At the r2SCAN level, an isolated sheet of Ti2Se3S (in-plane strain: +1.5%, biaxial) shows an ionization energy of 6.6 eV.

At the rSCAN level, NbC [#187] (at the lattice parameters of NbN) shows a density of states N(E) averaged over approximately E_F ± 0.2 eV of 0.704 states/eV per atom and an average Fermi velocity of 4.180 10⁵ m/s.

At the PET-MAD-S 1.6 (machine-learned potential) level, SnSi3O8 [#12] (uniaxial strain ∥ [010]: -2%) shows a volume per atom of 9 A^3/atom.

According to rev-vdW-DF2, Ta5NbN6 [#25] has a density of states N(E) averaged over approximately E_F ± 0.4 eV of 0.071 states/eV per atom.

According to PBEsol, MgZnSn2Sb4 [#82] has an E_form of 0.0 eV atom⁻¹.

According to PBE, Li2SrGa2 [I4/mmm] (+3% biaxial strain in the (001) plane) has a volume per atom of 23 A^3/atom.

At the PBE level, Zn5S2Se3 [#119] (under biaxial strain of +1% in the (100) plane) shows a volume per atom of 22 A^3/atom.

According to PET-OMat-S+D3(BJ) (machine-learned potential), RuNiSi2 [#4] (under biaxial strain of -1.2% in the (001) plane) has an energy difference ΔE with respect to the unstrained lattice of 3.845 meV/atom and a half-trace of the in-plane stress tensor (compression negative) of -4.546 GPa.

At the LDA level, Ti2MoCN2 [#44] (remark: doubtful: it includes the strain energy of another functional's geometry) shows an E_form of -1.3 eV atom⁻¹.

According to PBE, Pb2GaVO6 [#123] (under an applied pressure of 12 GPa) has a lattice parameter a of 3.832 Å, a cell length c of 7.701 Å, a calculated density of 9.265 g/cm3, a ⟨d_NN⟩ of 2.030 Å, a minimum distance from Pb to its nearest neighbors of 2.629 Å and a largest Pb–ligand distance in the first coordination shell of 2.807 Å.

According to PBE, InAl2N3 [#156] (at the lattice parameters of GaAl2N3) (remark: without LO-TO splitting) has a highest Γ-point phonon frequency of 884 cm⁻¹.

At the MACE-MPA-0 (machine-learned potential) level, NiAs-type NiTe shows a volume per atom of 19 A^3/atom. As measured, it has a volume of 18.15 Å³/atom (diffraction).